DFT results

1. Fe7InN2 (Fm-3m), -0.75% biaxial strain in the (001) plane: HISS calculated band gap 0.00 eV
2. MnRuBr6 (C2/m), -0.8% biaxial strain in the (010) plane: LDA calculated band gap 0.00 eV
3. Mo2Ga2C (P63/mmc), -1.6% uniaxial strain along [0001]: r2SCAN calculated band gap 0.00 eV; vs experiment: unstrained Mo2Ga2C (P63/mmc): band gap = 0 eV (metallic, no gap)
4. CdPb3Zn2O6 (Cmm2): vdW-DF-cx calculated band gap 0.94 eV
5. Sr2NCl (R-3m): LDA calculated band gap 1.78 eV
6. CdBAsO5 (P3121), on the lattice of CaBAsO5: HSE12s calculated band gap 3.56 eV
7. Cu2ZnPbS4 (Ama2): r2SCAN calculated band gap 0.00 eV
8. Mg3BN3 (P4/mmm), -2% biaxial strain in the (001) plane: mBJ calculated band gap 1.47 eV
9. ordered Sn0.5Ge0.1Si0.4 (Cm): PBEsol calculated band gap 0.00 eV
10. naphthalene (C10H8): r²SCAN+D3(BJ) calculated band gap 3.21 eV; vs experiment: optical gap = 3.9 eV (lowest singlet exciton)
11. BaTiAs2O8 (P-3): PBEsol calculated band gap 2.77 eV
12. ordered In0.5Ga0.5Bi (C2/m), +2.4% biaxial strain in the (001) plane: HSE06 calculated band gap 0.00 eV
13. SnGe5SeTe5 (Cm), +3% uniaxial strain along [001]: PBEsol0 (remark: doubtful: the cells may differ in a second way, such as a distortion that only some of them made, so their differences needn't come from the stated change) calculated band gap 1.26 eV
14. 1T-NbS2, at 1.5 GPa: PBEsol calculated band gap 0.00 eV; vs experiment: NbS2 (phase not stated) at ambient pressure: band gap = 0 eV (a metal, no gap)
15. Fe3CoMn2 (C2/m): HSE06 calculated band gap 0.00 eV
16. BaPdZn3 (Pm-3m): PBEsol calculated band gap 0.00 eV